Compound; Space group; Case; Method; Remark; Calculated smallest direct gap [eV]; expt.
hexagonal CdSe; -; -; PBEsol; -; 0.531; band gap 1.75 eV (wurtzite, 298 K)
ordered In₀.₅Sc₀.₅N; P3m1; -; HSE06; -; 2.534; -
NaCl-type MgSe; -; -; HSE06@PBE; -; 3.603; MgSe (zinc blende, F-43m): band gap 4.05 eV (300 K)
NaN3; R-3m; +3% uniaxial strain along [11-20]; HSE06@PBE; doubtful: the cells may differ in a second way, such as a distortion that only some of them made, so their differences needn't come from the stated change; 5.816; -
GaN; -; (0001) in-plane biaxial strain of -1.5%; HSE06@PBE; -; 3.285; unstrained GaN (P63mc): band gap 3.39 eV (300 K)
MgTe2; Pa-3; on the lattice of RuTe2; HSE06; doubtful: the step to a band edge, which was taken from another method's bands, may not hold here; 0.860; -
O₃PbTi; P4mm; (001) in-plane biaxial strain of +2.25%; PBEsol; -; 1.818; -
ZrPtGe; F-43m; -1% biaxial strain in the (111) plane; GW (G0W0 from PBE); -; 2.375; -
AlN; -; (0001) in-plane biaxial strain of +3%; HSE06@PBE; -; 4.878; unstrained AlN (2H, P63mc): band gap 6.2 eV (300 K)
zinc-blende InP; F-43m; -1.5% uniaxial strain along [111], other dimensions held; SCAN; -; 1.014; unstrained InP (sphalerite, F-43m): band gap 1.35 eV (at Γ)
SeZn; -; +1% [001] uniaxial strain; GW (G0W0 from PBE); -; 2.332; unstrained SeZn (F-43m): band gap 2.82 eV
CNNaO; R3m; under 7.5 GPa; HSE06@PBE; -; 6.361; -
wurtzite AlSb; P6₃mc; -; r2SCANh; -; 1.857; AlSb (zincblende, F-43m): smallest direct gap 2.3 eV (295 K, critical point E0, electroreflectance)
F₂HLi; I4/mcm; -; r2SCAN; -; 9.066; -
BaBe₂N₂; I4/mcm; -; LDA; -; 1.249; -
wurtzite SZn; -; -; PW91; -; 2.195; band gap 3.87 eV